Calculated properties

| formula | symmetry | system | method | result | experiment |
|---|---|---|---|---|---|
| Ga2 Li1 Pd1 | Fm-3m | - | PBE | volume 14.8 Å³ per atom | volume 13.87 Å³/atom (diffraction) |
| ZrS2 | I41/amd | - | PBE | density 3.542 g/cm³; mean distance to the nearest neighbour 2.549 Å; lattice constant a 5.089 Å; lattice constant c 11.25 Å; mean distance from the S site to its 3 nearest neighbours 2.555 Å | ZrS2 (hexagonal, P-3m1): density 3.82 g/cm³ (theoretical density) |
| Cs1 Cu1 H2 O2 | C2 | - | PBEsol | mean electron effective mass 0.68 electron masses | - |
| RuVO4 | Cmmm | - | LDA | density of states within about 0.2 eV of the Fermi level 0.564 states/eV per atom | - |
| Al2 Ca1 | P6/mmm | P-3m1 symmetry prior to optimization | PET-MAD-S 1.6 (machine-learned potential) | volume 22.5 Å³ per atom | Al2 Ca1 (Fd-3m): volume 21.49 Å³/atom (diffraction) |
| Ba3 Se1 Te2 | P3m1 | ordering with P3m1 symmetry, 12% of pairs unlike | PET-OMat-S (machine-learned potential) | formation energy -1.82 eV per atom | - |
| In3P2As | P3m1 | - | r²SCAN | computed band gap 0.40 eV | - |
| F2 Li1 Mg1 | P4/mmm | at a pressure of 10 GPa | PBEsol | lattice constant a 3.842 Å; lattice constant c 3.074 Å; density 2.534 g/cm³; mean distance to the nearest neighbour 2.056 Å; mean distance from the F site to its 2 nearest neighbours 1.921 Å | - |